With GAM, we obtain for InAl₄P₄Sb (No. 160) a volume of 23.4 Å³/atom.
With GGA-PBEsol, we obtain for SnSe₂ (No. 43) (remark: doubtful) a mean electronic relative permittivity of 8.393 and a long-wavelength refractive index (mean over directions) of 2.897. When SnSe2 (P-3m1) is measured, the electronic permittivity is 9.4 (along c) and the refractive index is 3.26 (in the basal plane).
Calculations on FrRb2Ag3Sb2 (R-3m) with GGA-PBEsol yield a bulk modulus of 20 GPa.
Calculations on ordered AlP₀.₇₅As₀.₂₅ (No. 115) with MACE-MPA-0 (machine-learned potential) yield a bulk modulus of 94 GPa.
Calculations on YHf₂NbO₈ (No. 82) with TPSSh yield a computed band gap of 4.50 eV.
Calculations on Ti₅Rh (No. 123) with GGA-PBEsol yield a density of states within about 0.2 eV of the Fermi level of 1.270 states/eV per atom, a shear modulus (Hill average) of 58.86 GPa, a Young's modulus (Hill average) of 154.4 GPa, an elastic constant C11 of 227.6 GPa, an elastic constant C12 of 94.32 GPa and an elastic constant C13 of 111.0 GPa.
Calculations on W₂TiAl (No. 131) with HSE06 yield a computed band gap of 0.00 eV.
With r²SCAN+SOC, we obtain for YCo2NiB (P4/mmm) a density of states within about 0.2 eV of the Fermi level of 0.158 states/eV per atom.
With r²SCAN, we obtain for Ba₂PtAu (No. 38) (at 3 GPa) (remark: doubtful: two programs disagree under PBEsol) a lattice constant b of 4.335 Å and a longest distance from Pt to its first shell of neighbours of 3.352 Å.
With v2-sregTM, we obtain for HfZrP₂S₂ (No. 44) a density of states within about 0.2 eV of the Fermi level of 0.172 states/eV per atom.
With LDA, we obtain for Au₂AgAl (No. 65) (on the lattice of Au2AgZn) a computed band gap of 0.00 eV.
With WC, we obtain for NaSrSeCl (No. 160) a mean electron effective mass of 0.31 m_e.